Computed values

formula  symmetry  system  functional  mean atomic volume [A^3/atom]  measured
Cs3Tl3Bi2  Cmcm  -  GGA-PBE  51.7  -
palladium gold fluoride (PdAuF5)  P-1, #2  -  HSE06 hybrid DFT  16.2  -
Pd2Sn4Sb3  R-3m  no spin  r2SCAN meta-GGA  25.4  -
cesium lithium arsenide (Cs2LiAs)  Cmcm, #63  -  r2SCAN meta-GGA  37.6  -
Ag2SeO4  Fddd, #70  -  r2SCAN meta-GGA  14.7  volume 14.60 Å³/atom (diffraction)
cesium molybdenum selenide (CsMo2Se2)  P-6m2, #187  -  r2SCAN meta-GGA  31.2  -
Cs2VF6  Cmcm  -  r²SCAN+U  18.3  -
ThB2C  R-3m, #166  -  r2SCAN meta-GGA  12.4  -